Calculated properties

HSE06+D3(BJ) run on Br (C2/m, #12), under 2 GPa finished: volume = 29.1 Å³ per atom [experiment: Br (Cmce) at ambient pressure: volume = 31.89 Å³/atom (5 K, diffraction)]
DFT-PBEsol run on ordered Sb2S0.5Se2.5 (C2/m, #12) finished: volume = 27.4 Å³ per atom